Calculated properties

When Ba₅In₄Te₄S₇ in Imm2 is calculated with r²SCAN, the unit cell dimension a is 4.419 Å, the cell length b is 39.587 Å and the length of lattice vector c is 7.451 Å. Measurements on it find a = 4.376, b = 39.11, c = 7.345 Å (293 K, diffraction, on the paper's own axes).

We ran HSE06 on α-strontium metasilicate in C2/c and found that its unit cell dimension a is 12.371 Å, its cell length b is 7.168 Å, its length of lattice vector c is 10.898 Å and its β angle is 111.63 deg. As measured, it has a = 12.305, b = 7.129, c = 10.861 Å (single crystal, single-crystal diffraction, on the paper's own axes).